First-principles data

At the GGA-PBE level, Ge$_5$Si$_3$ [P3m1, no. 156] (uniaxial strain ε = -0.5% along [11$\bar{2}$0]) shows an average volume per atom of 22.4 Å³ per atom.

At the PET-OMat-S+D3(BJ) (machine-learned potential) level, chalcopyrite MgSiN2 [I-42d] shows an average volume per atom of 10.5 Å³ per atom.

At the r²SCAN level, NiAl (nickel monoaluminide) [R$\bar{3}$m, no. 166] shows an average volume per atom of 12.2 Å³ per atom. Experiment gives NiAl (Pm-3m) a volume of 11.96 Å³/atom (diffraction).

At the PBE+U level, Ba$_2$TiVO$_6$ [C2/c, no. 15] shows an average volume per atom of 13.1 Å³ per atom.

According to DFT-LDA, MnCl2 [C2/m] has an average volume per atom of 20.5 Å³ per atom.

At the DFT-LDA level, Cs2PbCdBr6 [Pmm2] (-1.2% uniaxial strain along [010]) shows an average volume per atom of 34.8 Å³ per atom.

According to GGA-PBE, Ti$_2$VTa$_2$C$_5$ [R$\bar{3}$m, no. 166] ((0001) biaxial strain, ε = -1.5%) has an average volume per atom of 10.2 Å³ per atom.

At the PBE+D3(BJ) level, AlB$_7$N$_8$ [P$\bar{6}$m2, no. 187] shows an average volume per atom of 9.9 Å³ per atom.

According to PET-OMat-S (machine-learned potential), HfSe$_2$ (hafnium diselenide) [I$\bar{4}$2d, no. 122] has an average volume per atom of 35.3 Å³ per atom.

At the MACE-MPA-0 (machine-learned potential) level, MgCdZn$_2$O$_4$ [Amm2, no. 38] (uniaxial strain ε = +2% along [100]) shows an average volume per atom of 14.1 Å³ per atom.

According to GGA-PBE, Sn$_2$GeSi [Pmm2, no. 25] has an average volume per atom of 28.8 Å³ per atom.

According to PET-OMAD-S (machine-learned potential), LiLaAg$_2$ [P4/mmm, no. 123] (uniaxial strain ε = +1.6% along [110]) has an average volume per atom of 23.0 Å³ per atom.

According to GGA-PBE, YAl$_4$N$_5$ [R$\bar{3}$m, no. 166] ((10$\bar{1}$0) biaxial strain, ε = +1%) has an average volume per atom of 9.8 Å³ per atom.

At the GGA-PBE level, PdNi2 [I4/mmm] (spins ferromagnetic) shows an average volume per atom of 12.5 Å³ per atom.

According to GGA-PBE, Ta$_3$SbO$_{10}$ [Pm, no. 6] has an average volume per atom of 14.1 Å³ per atom.

At the MACE-MPA-0+D3(BJ) (machine-learned potential) level, beta-GaAlO$_3$ (uniaxial strain ε = -1.5% along [010]) shows an average volume per atom of 10.1 Å³ per atom.

According to PET-OMAD-S+D3(BJ) (machine-learned potential), Cd$_4$Zn$_2$Se$_3$Te$_3$ [Cm, no. 8] has an average volume per atom of 28.0 Å³ per atom.

At the r²SCAN level, Sr2SbNbO6 [Pmm2] shows an average volume per atom of 16.9 Å³ per atom.

At the r²SCAN level, trigonal selenium [P3$_2$21, no. 154] shows an average volume per atom of 29.1 Å³ per atom. In experiments on it, the volume is 27.26 Å³/atom (diffraction).

At the DFT-LDA level, IrNi$_3$Ge$_2$Si$_2$ [Pm, no. 6] (3 GPa) shows an average volume per atom of 12.7 Å³ per atom.

According to PET-OMat-S (machine-learned potential), V$_3$Ge [Pm$\bar{3}$m, no. 221] has an average volume per atom of 13.7 Å³ per atom. When V3Ge (Pm-3n) is measured, the volume is 13.61 Å³/atom (diffraction).

At the GGA-PBEsol level, KCr$_3$O$_8$ [C2/m, no. 12] (uniaxial strain ε = -1% along [001]) shows an average volume per atom of 14.7 Å³ per atom. In experiments on unstrained KCr3O8 (C2/m), the volume is 14.89 Å³/atom (diffraction).

At the GGA-PBE level, LiAu (lithium auride) [R$\bar{3}$m, no. 166] shows an average volume per atom of 16.2 Å³ per atom.

At the PET-OMat-S (machine-learned potential) level, TiN (titanium nitride) [P6$_3$/mmc, no. 194] shows an average volume per atom of 10.0 Å³ per atom. When TiN (Fm-3m) is measured, the volume is 9.51 Å³/atom (diffraction).